| Compound | Symmetry | Case | Theory | Volume [Å³ per atom] | lab value |
|---|---|---|---|---|---|
| BaSrHf2O6 | P4/mmm | -0.5% uniaxial strain along [001] | SCAN | 14.0 | - |
| titanium digermanide | I4/mmm | - | optB88-vdW | 16.9 | TiGe2 (Fddd): volume = 15.97 Å³/atom (diffraction) |